We ran DFT-r2SCAN on Sn replacing Cd (Sn(Cd)) in cubic Na2CdPb (F-43m, no. 216) (1/8 substitution) and found that its unit-cell edge length a is 7.405 Å, its average nearest-neighbor distance at the 8-coordinate dopant site is 3.277 Å and its change in cell volume per atom is 1.593 %. We ran DFT-PBE on a two-dimensional (2D) nanosheet of PtTeS and found that its unit-cell edge length a is 3.764 Å, its mean NN distance is 2.497 Å, its vertical distance between the top and bottom atoms is 3.171 Å, its avg. distance from Te to its 3 NNs is 2.689 Å and its avg. distance from S to its 3 NNs is 2.421 Å. We ran DFT-PBEsol on Na substituting for Zr in Zr2V3Fe (R-3m) (1 in 8) and found that its unit-cell edge length a is 5.178 Å, its lattice parameter c is 11.88 Å, its average nearest-neighbor distance at the 16-coordinate dopant site is 3.027 Å and its change in cell volume per atom is 0.018 %. When rhombohedral Co4GeSi3 (R3, no. 146) is calculated with DFT-PBEsol, the unit-cell edge length a is 6.256 Å and the lattice parameter c is 7.712 Å. We ran DFT-PBEsol on Bi replacing Sn (Bi(Sn)) in orthorhombic HfSnSiGeO8 (Imm2, no. 44) (1/4 substitution) and found that its unit-cell edge length a is 6.445 Å, its unit-cell edge length b is 6.556 Å, its lattice parameter c is 6.029 Å, its average nearest-neighbor distance at the 6-coordinate dopant site is 2.189 Å and its change in cell volume per atom is 1.685 %. We ran DFT-PBE on triclinic Mg2CdZnTe4 (P1, no. 1) and found that its unit-cell edge length a is 8.745 Å, its unit-cell edge length b is 8.754 Å and its lattice parameter c is 9.129 Å. We ran DFT-PBEsol on Ta replacing Nb (Ta(Nb)) in β-diniobium nitride (with 16.7% tantalum) and found that its unit-cell edge length a is 5.261 Å, its lattice parameter c is 4.945 Å, its average nearest-neighbor distance at the 3-coordinate dopant site is 2.138 Å and its change in cell volume per atom is -0.069 %. We ran DFT-PBE on a (100) surface slab of silicon dioxide (roughly 8 angstroms thick) and found that its unit-cell edge length a is 2.693 Å, its unit-cell edge length b is 4.234 Å, its mean NN distance is 1.744 Å and its vertical distance between the top and bottom atoms is 8.153 Å. We ran DFT-PBEsol on BAl3As4 (Amm2) and found that its unit-cell edge length a is 3.842 Å, its unit-cell edge length b is 7.754 Å and its lattice parameter c is 11.01 Å. When rhombohedral In3GaSb4 (R3m, no. 160) is calculated with DFT-r2SCAN, the unit-cell edge length a is 4.565 Å and the lattice parameter c is 44.80 Å. When Sb replacing S (Sb(S)) (site 2 of 2) in trigonal Zn3STe2 (P3m1, no. 156) (with 25% antimony) is calculated with DFT-PBEsol, the unit-cell edge length a is 4.135 Å, the lattice parameter c is 20.66 Å, the average nearest-neighbor distance at the 4-coordinate dopant site is 2.616 Å and the change in cell volume per atom is 2.587 %. When Ge6STe5 (P1) is calculated with DFT-PBEsol (remark: doubtful: the k-mesh, or the interpolation on it, may be too coarse), the unit-cell edge length a is 4.198 Å, the unit-cell edge length b is 7.146 Å and the lattice parameter c is 10.83 Å. We ran DFT-PBEsol on tetragonal NdPd2Si2 (I4/mmm, no. 139) ((001) biaxial strain, ε∥ = +1.6%) and found that its unit-cell edge length a is 4.203 Å and its lattice parameter c is 9.884 Å. As measured, unstrained NdPd2Si2 (I4/mmm) has a = 4.203, c = 9.891 Å (powder, diffraction). We ran DFT-PBEsol on tetragonal HfWO4 (P4/mmm, no. 123) and found that its unit-cell edge length a is 3.533 Å, its lattice parameter c is 4.857 Å, its density is 11.68 g cm⁻³, its mean NN distance is 2.126 Å and its minimum nearest-neighbour distance is 2.117 Å. When Zn substituting for Sn in LiCdSn (P63/mmc) (16.7% Zn) is calculated with DFT-PBEsol, the unit-cell edge length a is 4.787 Å, the lattice parameter c is 6.400 Å, the average nearest-neighbor distance at the 3-coordinate dopant site is 2.620 Å and the change in cell volume per atom is -2.932 %. When Hg replacing Ga (Hg(Ga)) (site 1 of 2) in defect chalcopyrite cadmium gallium selenide (1/10 substitution) is calculated with DFT-r2SCAN, the unit-cell edge length a is 5.791 Å, the lattice parameter c is 10.96 Å, the average nearest-neighbor distance at the 4-coordinate dopant site is 2.657 Å and the change in cell volume per atom is 0.388 %.